Computed values

Calculations on HfO2 in Pbca with vdW-DF-cx yield a calculated minimum direct band gap of 4.245 eV. Experimentally, HfO2 (phase not stated) has a smallest direct gap of 5.9 eV. Calculations on ZnGa₆SiN₈ in Pm (lattice parameters set to ZnIn₆SiN₈ values) with WC yield a calculated Eg of 0.2 eV. Calculations on Nb₃S₄ in P6₃/m with PET-MAD-S 1.6 (machine-learned potential) yield an elastic stiffness c44 of 64.26 GPa, a Voigt-Reuss-Hill Poisson ratio ν_VRH of 0.245, a polycrystalline longitudinal sound velocity of 5.612 km/s, an isotropic aggregate VS of 3.263 km/s and a θD from the mean sound velocity of 400.1 K. Calculations on CoPd in R3̄m (at 6 GPa) with PBEsol yield a DOS within ~0.2 eV of EF of 1.054 states/eV per atom, an average electron speed at the Fermi level of 3.651 10⁵ m/s, a spin polarization ratio near the Fermi energy of -73.21 % and a max. atomic spin moment ms of 1.860 Bohr magnetons. Experimentally, CoPd (phase not stated) at ambient pressure has an ordered moment of 2 μB (for Co, neutron diffraction). Calculations on Li₂AuAgSn₂ in P6̄m2 with PET-OMAD-S (machine-learned potential) yield a min. optical phonon freq. at Γ (imag. as negative) of 20.65 cm⁻¹. Calculations on ordered Sc₀.₂₅Ga₀.₇₅N in P6̄m2 with GW (G0W0 from PBE) yield a calculated minimum direct band gap of 1.631 eV. Calculations on PtAg in P6̄m2 with PBEsol yield a DOS within ~0.2 eV of EF of 0.389 states/eV per atom and an average electron speed at the Fermi level of 8.682 10⁵ m/s. Calculations on La₂YScO₆ in Amm2 (at 5 GPa) with PBEsol yield a longest La–neighbour distance in the first coordination sphere of 2.579 Å and a volume change of -3.333 %. Calculations on ordered RbBr₀.₇₅Cl₀.₂₅ in Im3̄m with r2SCAN+D4 yield a mean atomic volume of 34 Å³ per atom. With SevenNet-0+D3(BJ) (machine-learned potential), we obtain for GaS (gallium monosulfide) in R3̄m (under biaxial strain of -1.2% in the (0001) plane) an E(ε) − E(0) of 2.573 meV per atom and a mean biaxial stress (tension positive) of -1.639 GPa. With PBE+D3(BJ), we obtain for VWS4 in P-6m2 a mean atomic volume of 17 Å³ per atom. Calculations on Li₂O (dilithium oxide) in Fm3̄m (under biaxial strain of +1.2% in the (110) plane) with PBE+D3 yield an E(ε) − E(0) of 1.567 meV per atom and a mean biaxial stress (tension positive) of 2.146 GPa. With rigid-ion Morse (force field), we obtain for MgZnO2 in Cm (+1.5% biaxial strain in the (001) plane, other dimensions held) an E(ε) − E(0) of 4.675 meV per atom and a mean biaxial stress (tension positive) of 4.073 GPa. Calculations on NaBiSn2O6 in P4mm (at 3 GPa) with PBE0@PBE yield a calculated Eg of 4.0 eV. With LDA, we obtain for SnSi₂O₆ in C2 (at 8 GPa) (remark: doubtful) a mh* (harmonic average over directions) of 2.232 m₀. With PBE, we obtain for ordered AlP₀.₅As₀.₅ in P3m1 a Voigt–Reuss–Hill shear modulus of 43.03 GPa, a VRH Young's modulus of 108.1 GPa, an elastic stiffness c11 of 136.9 GPa, an elastic stiffness c12 of 48.65 GPa and an elastic stiffness c13 of 34.36 GPa. Calculations on a 2D sheet of BiSbS₃ with LDA (remark: doubtful: it includes the strain energy of another functional's geometry) yield a heat of formation of -0.4 eV per atom. Calculations on BN (boron nitride) in P6̄m2 (under biaxial strain of +2% in the (0001) plane) with rev-vdW-DF2 yield an E(ε) − E(0) of 22.51 meV per atom and a mean biaxial stress (tension positive) of 19.78 GPa. Calculations on TaN (tantalum(III) nitride) in F4̄3m (lattice parameters set to HfN values) with LDA yield a DOS within ~0.2 eV of EF of 0.707 states/eV per atom and an average electron speed at the Fermi level of 3.674 10⁵ m/s. Calculations on Ti₂O₃ (dititanium trioxide) in R3̄m (at 1.5 GPa) with PBE+U (remark: doubtful: it relaxed to a cell whose proportions differ from the given one's by over 8%) yield a mean atomic volume of 21 Å³ per atom. When Ti2O3 (R-3c) at ambient pressure is measured, the volume is 10.53 Å³/atom (diffraction). With PET-OMat-S (machine-learned potential), we obtain for Co4HfZrSi4 in Cmmm a min. optical phonon freq. at Γ (imag. as negative) of 98.46 cm⁻¹. Calculations on GaSbSeTe₂ in R3m with PBE+D3(BJ) yield a mean atomic volume of 27 Å³ per atom. Calculations on a 2D sheet of LiAlBr₄ (lithium aluminum tetrabromide) (lattice parameters set to LiAlCl₄ values) with PBE yield an electron affinity of 3.5 eV. Calculations on a 2D sheet of MoSe₂ (molybdenum(IV) selenide) with LAK yield an electron affinity of 4.1 eV. Calculations on SnSi₅Ge₆ in P4̄m2 ([110]–[001] shear strain: +1.12%) with GLLB-SC yield a mh* (harmonic average over directions) of 0.126 m₀. With PET-OMAD-S (machine-learned potential), we obtain for CsSnBrI₂ perovskite in P4/mmm a mean atomic volume of 43 Å³ per atom. With PBE, we obtain for AgAu3S2 in C2/m (remark: doubtful: the gap is so narrow that the bands may be inverted) a mh* (harmonic average over directions) of 1.325 m₀. With GW (G0W0 from PBE), we obtain for Na3As-type trisodium antimonide a calculated Eg of 1.0 eV. As measured, Na3Sb (P63/mmc) has a band gap of 1.1 eV (α). With r²SCAN, we obtain for Ge2Sn2Se3S in I4/mmm (at 1 GPa) a mean atomic volume of 24 Å³ per atom. With PBEsol, we obtain for Sn (elemental tin) in Fm3̄m a mean atomic volume of 27 Å³ per atom. When Sn (I41/amd) is measured, the volume is 27.06 Å³/atom (298 K, diffraction). Calculations on In2GaAl3N6 in Cm (-1.5% biaxial strain in the (001) plane) with PBEsol yield a conduction-band effective mass of 0.21 m₀. With PBE, we obtain for Cs₂PbGeCl₆ in P4/mmm a mean atomic volume of 34 Å³ per atom.